Calculated properties

[r2SCAN] cristobalite-type BAsO4 (I-4): bulk modulus B_0 = 58 GPa [experiment: bulk modulus = 49 GPa (powder, high-pressure X-ray diffraction)]